First-principles data

* Mg6PdAl2 (P-62m): r2SCAN calculated band gap 0.00 eV
* Br3Ga (P21/c, #14): HSE06+D3 calculated band gap 4.48 eV
* ITe4V (P-1, #2): HSE06 calculated band gap 0.82 eV
* Ca2H2O (P-3m1): HSE06+D3 calculated band gap 3.14 eV
* perovskite CaH3Pd: PBE calculated band gap 0.00 eV
* ZnAl2Se4 (I-4), start: r²SCAN: GW (G0W0 from r²SCAN) calculated band gap 3.92 eV [measured: band gap 3.52 eV (13 K, optical energy gap)]
* Cl4CsLi2Tl (P-4m2, #115): DD-r²SCANH with spin-orbit coupling calculated band gap 5.97 eV
* LiBrO3·H2O (P1): HSE06 calculated band gap 5.26 eV
* tetragonal OSn: HSE06 calculated band gap 0.61 eV [measured: band gap 0.7 eV]
* Be2CaCl6 (Cm, #8): r²SCAN+rVV10 calculated band gap 5.36 eV
* BO3Tl3 (P63/m, #176): HSE06 calculated band gap 2.07 eV
* AsKPt (P213, #198): HSE06 calculated band gap 0.00 eV